- LuNaO2 [No. 166], (10-17) surface: r²SCAN+rVV10 surface formation energy 1.14 J/m2
- cubic perovskite CsCdBr3 [Pm-3m]: r²SCAN+rVV10 volume 33.2 A^3/atom [measured: volume 30.28 Å³/atom (diffraction)]
- AlNbNi [No. 38], (010) surface: r²SCAN work function Φ 4.50 eV
- AcCClN2 [No. 11], substitutional boron impurity at the carbon site: the study of a defect in DD-RSH-CAM (with r²SCAN+rVV10's lattice and size correction) DD-RSH-CAM donor transition level below the conduction band minimum 4.46 eV, E_A − E_VBM of the defect (DD-RSH-CAM) 1.92 eV, distance of the deepest charge transition level from the closer band edge, calculated with DD-RSH-CAM 1.92 eV
- Hf2NbSi2 [No. 127]: r²SCAN volume 17.2 A^3/atom
- Hf4Co2In5 [P2/m], (10-1) surface: the study of adsorption in HSE06+D4 (starting from r²SCAN's structures) adsorption energy of oxygen from HSE06 with the D4 dispersion correction -1.85 eV
- YIr3Ga2 [P6/mmm], (10-11) surface: r²SCAN (remark: on the YIr2 side of (10−11), O next to Y, H to Ir) H2O dissociation barrier relative to the adsorbed molecule at the r2SCAN level 0.28 eV, r2SCAN transition-state energy for H2O dissociation -0.876 eV, E_ads(dissociated H2O, adjacent fragments, r2SCAN) -1.65 eV
- LaNi2SbAs [P4/nmm], (112) surface, no spin: r²SCAN surface formation energy 1.05 J/m2
- Pt13B2 [P-1], interstitial F: r²SCAN (remark: with the framework broken) binding energy of a single interstitial F atom -0.54 eV
- In2Pd3Sr [No. 191], (30-31) surface: r²SCAN surface formation energy 1.05 J/m2
- BiPd2Te2 [No. 194], (0001) surface: r²SCAN oxygen adsorption energy calculated with the r²SCAN functional 2.15 eV, r²SCAN adsorption energy of CO -0.04 eV, r²SCAN adsorption energy difference ΔE_O − ΔE_CO 2.184 eV
- luzonite-type In0.75Ga0.25As [No. 215], start: HSE06: GW (G0W0@HSE06) calculated band gap 0.69 eV [measured: In0.75Ga0.25As (alloy, F-43m): band gap 0.57 eV (13 K, photoluminescence)]
- HfTa4C5 [I4/m], (001) surface: r²SCAN surface formation energy 1.77 J/m2
- Ba5O15Ta4 [No. 164], neutral oxygen vacancy: r²SCAN total magnetic moment change ΔM upon vacancy formation 0.00 μ_B
- Al2Nb3 [No. 127], (210) surface: r²SCAN surface formation energy 2.47 J/m2
- ordered ZnSe0.75S0.25 [No. 215]: r²SCAN+rVV10 calculated density 5.09 g/cm^3, energy above the lowest-energy combination of other phases 7 meV per atom, cohesive energy E_c 3.08 eV atom⁻¹
- BiO56P16W7 [No. 2]: r²SCAN+U bulk modulus K 57 GPa
- Cu2GeS3TeZn [No. 8]: DD-RSH-CAM with spin-orbit coupling calculated difference between the lowest direct and fundamental band gaps (E_dir − E_g) in DD-RSH-CAM 0.00 eV
- Be2Ge2As3P [C2]: HSE calculated band gap 1.31 eV
- barium metatantalate [No. 55]: HSEsol calculated smallest direct gap 5.06 eV, calculated band gap including spin-orbit coupling 4.41 eV, calculated density 8.13 g/cm^3, energy above the lowest-energy combination of other phases -38 meV per atom [measured: BaTa2O6 (hexagonal, P6/mmm): density 7.65 g/cm³ (experimental density); BaTa2O6 (orthorhombic): band gap 4.1 eV; BaTa2O6 (tetragonal, P4/mbm): band gap 3.8 eV]
- CdMn15O4F24 [Cm]: r²SCAN+U largest site-resolved magnetic moment 4.19 μ_B, μ_0M 0.00 T, energy change from FM to the most stable non-FM ordering -23 meV per magnetic atom
- Sr2ScGaO5 [Ima2]: the study of doping limits (r²SCAN, against HSE06's band edges) n-type doping limit below the conduction band minimum 0.71 eV, lowest Fermi level attainable by p-type doping, referenced to the VBM 0.59 eV
- cementite-type CCr3: GGA-PBEsol bulk modulus K 317 GPa
- HgO24Pb7Ti8 [No. 99]: B3LYP magnetic moment 0.00 μB/atom